Simulation summary

HSE06 predicts that tetragonal CoPd$_{3}$ [P4/mmm] (+1% equibiaxial strain in (001)) (remark: without LO-TO splitting) has a highest phonon wavenumber at q = 0 (without LO–TO splitting) of 238 cm^-1.
PBEsol gives cubic AlCuIr$_{2}$ [Fm$\bar{3}$m] (remark: without LO-TO splitting) a highest phonon wavenumber at q = 0 (without LO–TO splitting) of 327 cm^-1.
In the lab, unstrained HfS3 (monoclinic P2_1/m, P21/m) shows a highest zone-centre phonon of 524 cm⁻¹ (single crystal, 300 K, Raman). r2SCAN+D3(BJ) gives monoclinic HfS$_{3}$ [P2$_{1}$/m] (under +3.6% shear between [100] and [010]) (remark: without LO-TO splitting) a highest phonon wavenumber at q = 0 (without LO–TO splitting) of 534 cm^-1.
optB88-vdW predicts that rhombohedral HgPb$_{4}$Se$_{3}$Te$_{2}$ [R3m] (remark: without LO-TO splitting) has a highest phonon wavenumber at q = 0 (without LO–TO splitting) of 133 cm^-1.
PBEsol gives HfLu2Au [P4/mmm] (remark: without LO-TO splitting) a highest phonon wavenumber at q = 0 (without LO–TO splitting) of 112 cm^-1.
PET-OMat-S (machine-learned potential) predicts that TiCr2 [Fd-3m] (+3.38% shear strain between [001] and [110]) (remark: without LO-TO splitting) has a highest phonon wavenumber at q = 0 (without LO–TO splitting) of 414 cm^-1.
r2SCAN gives rhombohedral AsBaO$_{3}$ [R3m] (remark: without LO-TO splitting) a highest phonon wavenumber at q = 0 (without LO–TO splitting) of 825 cm^-1.
r2SCAN gives rhombohedral ordered GaP$_{0.4}$As$_{0.4}$Sb$_{0.2}$ [R3m] (remark: without LO-TO splitting) a highest phonon wavenumber at q = 0 (without LO–TO splitting) of 371 cm^-1.
PET-MAD-S 1.6 (machine-learned potential) gives tetragonal AgCuGeS$_{4}$Zn [I$\bar{4}$] (remark: without LO-TO splitting) a highest phonon wavenumber at q = 0 (without LO–TO splitting) of 349 cm^-1.
r2SCAN predicts that tetragonal Bi$_{3}$BrO$_{4}$ [P4/mmm] (remark: without LO-TO splitting) has a highest phonon wavenumber at q = 0 (without LO–TO splitting) of 504 cm^-1.
PBEsol predicts that BaGd2O3 [P-3m1] (remark: not the ground state; without LO-TO splitting) has a highest phonon wavenumber at q = 0 (without LO–TO splitting) of 353 cm^-1.
BEEF-vdW predicts that hexagonal BaCaOSe [P6$_{3}$mc] (using the BaCaOS cell parameters) (remark: without LO-TO splitting) has a highest phonon wavenumber at q = 0 (without LO–TO splitting) of 547 cm^-1.
r2SCAN gives cubic AgAlScZn [F$\bar{4}$3m] (+3% equibiaxial strain in (001)) (remark: without LO-TO splitting) a highest phonon wavenumber at q = 0 (without LO–TO splitting) of 257 cm^-1.
SevenNet-0 (machine-learned potential) gives rhombohedral CoF$_{6}$Zr [R$\bar{3}$] (external pressure of 3 GPa) (remark: without LO-TO splitting) a highest phonon wavenumber at q = 0 (without LO–TO splitting) of 556 cm^-1.
PET-OMAD-S (machine-learned potential) gives monoclinic HfMgN$_{4}$Sc$_{2}$ [P2/m] (+1% strain applied along the [100] axis) (remark: without LO-TO splitting) a highest phonon wavenumber at q = 0 (without LO–TO splitting) of 679 cm^-1.
HSE06 predicts that tetragonal AgO$_{2}$Sr [P4/mmm] (+1.6% strain applied along the [001] axis) (remark: without LO-TO splitting) has a highest phonon wavenumber at q = 0 (without LO–TO splitting) of 561 cm^-1.
HSE06 predicts that Rh3CuAl2 [P4/mmm] (remark: without LO-TO splitting) has a highest phonon wavenumber at q = 0 (without LO–TO splitting) of 384 cm^-1.
r2SCAN predicts that rhombohedral Cd$_{2}$InO$_{8}$Sc$_{3}$ [R$\bar{3}$m] (-2.4% equibiaxial strain in (0001)) (remark: without LO-TO splitting) has a highest phonon wavenumber at q = 0 (without LO–TO splitting) of 651 cm^-1.
PET-OMat-S (machine-learned potential) gives tetragonal Cu$_{4}$Ti$_{3}$ [I4/mmm] (remark: without LO-TO splitting) a highest phonon wavenumber at q = 0 (without LO–TO splitting) of 318 cm^-1.
HSE06 gives cubic Mg$_{3}$OSn [Pm$\bar{3}$m] (remark: without LO-TO splitting) a highest phonon wavenumber at q = 0 (without LO–TO splitting) of 312 cm^-1.
SevenNet-l3i5 (machine-learned potential) predicts that SrMgAgSn2 [I-4m2] (+3% uniaxial strain along [001], other dimensions held) (remark: without LO-TO splitting) has a highest phonon wavenumber at q = 0 (without LO–TO splitting) of 195 cm^-1.
PBEsol predicts that triclinic BiCuO$_{8}$W$_{2}$ [P1] (-1% equibiaxial strain in (001)) (remark: without LO-TO splitting) has a highest phonon wavenumber at q = 0 (without LO–TO splitting) of 877 cm^-1.
PBEsol gives tetragonal K$_{2}$Te [P4/nmm] (remark: without LO-TO splitting) a highest phonon wavenumber at q = 0 (without LO–TO splitting) of 149 cm^-1.
PBEsol predicts that tetragonal HgPtW [P4/nmm] (remark: without LO-TO splitting) has a highest phonon wavenumber at q = 0 (without LO–TO splitting) of 214 cm^-1.